First-principles data

Calculations on TaWS4 (space group Pmma) with PBE+D3(BJ) (remark: without LO-TO splitting) yield a highest-frequency Γ mode without LO–TO splitting of 401 cm⁻¹.
With r²SCAN, we obtain for monoclinic Nb1 O4 Y1 (space group P2_1) (remark: without LO-TO splitting) a highest-frequency Γ mode without LO–TO splitting of 768 cm⁻¹. As measured, Nb1 O4 Y1 (M fergusonite (monoclinic), C2/c) has a highest zone-centre phonon of 815 cm⁻¹ (powder, Raman-active modes only, Raman spectroscopy).
With EAM (force field), we obtain for rhombohedral Fe2 Ni3 (space group R-3m) (remark: without LO-TO splitting) a highest-frequency Γ mode without LO–TO splitting of 449 cm⁻¹.
With GGA-PBE, we obtain for orthorhombic Co1 Mn1 Pd2 (space group Pmmm) (remark: without LO-TO splitting) a highest-frequency Γ mode without LO–TO splitting of 219 cm⁻¹.
Calculations on LiNbS3 (space group R-3) with GGA-PBEsol (remark: without LO-TO splitting) yield a highest-frequency Γ mode without LO–TO splitting of 397 cm⁻¹.
Calculations on tetragonal Pb4 Se5 Sn1 (space group I4/mmm) with SevenNet-l3i5 (machine-learned potential) (remark: without LO-TO splitting) yield a highest-frequency Γ mode without LO–TO splitting of 135 cm⁻¹. In experiments on Pb0.8Sn0.2Se (alloy, Fm-3m), the highest zone-centre phonon is 49 cm⁻¹ (film, 300 K, infrared reflectance).
With GGA-PBE, we obtain for Ti2N2O (space group Cmc21) (remark: without LO-TO splitting) a highest-frequency Γ mode without LO–TO splitting of 847 cm⁻¹.
Calculations on tetragonal Ge1 Si1 W1 (space group I4mm) with PET-OMat-S (machine-learned potential) (remark: without LO-TO splitting) yield a highest-frequency Γ mode without LO–TO splitting of 349 cm⁻¹.
Calculations on monoclinic Si6 V1 W2 (space group C2/m) with MACE-MPA-0 (machine-learned potential) (remark: without LO-TO splitting) yield a highest-frequency Γ mode without LO–TO splitting of 392 cm⁻¹.
Calculations on W2Se3Te (space group C2/m) with MACE-MPA-0+D3(BJ) (machine-learned potential) (remark: without LO-TO splitting) yield a highest-frequency Γ mode without LO–TO splitting of 278 cm⁻¹.
Calculations on rhombohedral Au1 Ga1 Li4 Mg2 (space group R3m) with SevenNet-l3i5 (machine-learned potential) (remark: without LO-TO splitting) yield a highest-frequency Γ mode without LO–TO splitting of 330 cm⁻¹.
Calculations on rhombohedral ordered InTe0.5Se0.5 (space group R3m) with PET-OMAD-S+D3(BJ) (machine-learned potential) (remark: without LO-TO splitting) yield a highest-frequency Γ mode without LO–TO splitting of 214 cm⁻¹.
With GGA-PBEsol, we obtain for hexagonal ordered Hf0.5Zr0.5N (space group P-6m2) (remark: without LO-TO splitting) a highest-frequency Γ mode without LO–TO splitting of 656 cm⁻¹.
With GGA-PBEsol, we obtain for WIrO4 (space group Cmmm) (remark: without LO-TO splitting) a highest-frequency Γ mode without LO–TO splitting of 748 cm⁻¹.
Calculations on Ru2PtNi2Al5 (space group P4/mmm) with PET-OMat-S (machine-learned potential) (remark: without LO-TO splitting) yield a highest-frequency Γ mode without LO–TO splitting of 371 cm⁻¹.
With PET-OMat-S (machine-learned potential), we obtain for InAlPSb (space group P3m1) (remark: without LO-TO splitting) a highest-frequency Γ mode without LO–TO splitting of 395 cm⁻¹.
Calculations on trigonal Al1 N2 W1 (space group P3m1) with GGA-PBEsol (remark: without LO-TO splitting) yield a highest-frequency Γ mode without LO–TO splitting of 771 cm⁻¹.
Calculations on orthorhombic C1 N2 Nb2 Ta1 (space group Imm2) with PET-OMat-S (machine-learned potential) (remark: without LO-TO splitting) yield a highest-frequency Γ mode without LO–TO splitting of 712 cm⁻¹.
With GGA-PBEsol, we obtain for trigonal C3 Hf1 Nb1 Ta1 (space group P3m1) (remark: without LO-TO splitting) a highest-frequency Γ mode without LO–TO splitting of 656 cm⁻¹.
With PET-MAD-S 1.6 (machine-learned potential), we obtain for orthorhombic As1 Ga2 In1 P2 (space group Imm2) (remark: without LO-TO splitting) a highest-frequency Γ mode without LO–TO splitting of 349 cm⁻¹.
Calculations on orthorhombic Fe1 S1 Te1 (space group Pmn2_1) with GGA-PBE (remark: without LO-TO splitting) yield a highest-frequency Γ mode without LO–TO splitting of 333 cm⁻¹.
Calculations on monoclinic Na1 O2 Sb1 (space group C2/c) with MACE-MPA-0 (machine-learned potential) (remark: without LO-TO splitting) yield a highest-frequency Γ mode without LO–TO splitting of 561 cm⁻¹.
Calculations on monoclinic Al3 Ni2 Rh1 (space group C2/m) with GGA-PBEsol (remark: without LO-TO splitting) yield a highest-frequency Γ mode without LO–TO splitting of 386 cm⁻¹.
Calculations on trigonal Al1 As2 In2 P1 (space group P3m1) with GGA-PBE (remark: without LO-TO splitting) yield a highest-frequency Γ mode without LO–TO splitting of 350 cm⁻¹.
With PET-OMat-S (machine-learned potential), we obtain for rhombohedral Gd1 In1 N2 (space group R-3m) (remark: without LO-TO splitting) a highest-frequency Γ mode without LO–TO splitting of 501 cm⁻¹.
With PET-OMat-S (machine-learned potential), we obtain for monoclinic ordered PtGe0.5Si0.5 (space group P2_1/m) (remark: without LO-TO splitting) a highest-frequency Γ mode without LO–TO splitting of 375 cm⁻¹.
With SevenNet-l3i5 (machine-learned potential), we obtain for trigonal ordered In0.5Ga0.5Sb (space group P3m1) (remark: without LO-TO splitting) a highest-frequency Γ mode without LO–TO splitting of 177 cm⁻¹.
Calculations on KNa2Cl3 (space group Immm) with PET-OMat-S (machine-learned potential) (remark: without LO-TO splitting) yield a highest-frequency Γ mode without LO–TO splitting of 197 cm⁻¹.
With PET-MAD-S 1.6 (machine-learned potential), we obtain for monoclinic Bi1 Li2 Lu1 S4 (space group C2/m) (remark: without LO-TO splitting) a highest-frequency Γ mode without LO–TO splitting of 275 cm⁻¹.
Calculations on orthorhombic Cu1 Ir1 Ni1 Ru1 (space group Pmm2) with PET-OMat-S (machine-learned potential) (remark: without LO-TO splitting) yield a highest-frequency Γ mode without LO–TO splitting of 241 cm⁻¹.
Calculations on hexagonal Fe1 Pd1 (space group P6_3/mmc) with MEAM (force field) (remark: without LO-TO splitting) yield a highest-frequency Γ mode without LO–TO splitting of 285 cm⁻¹.
With SevenNet-l3i5 (machine-learned potential), we obtain for monoclinic ordered Ta0.5Nb0.5C (space group C2/m) (remark: without LO-TO splitting) a highest-frequency Γ mode without LO–TO splitting of 641 cm⁻¹.